Calculated properties

Within SevenNet-l3i5 (machine-learned potential), LaTiO3 (P3m1) is found to have an average volume per atom of 13.9 Å^3/atom. As measured, LaTiO3 (Pm-3m) has a volume of 12.05 Å³/atom (diffraction).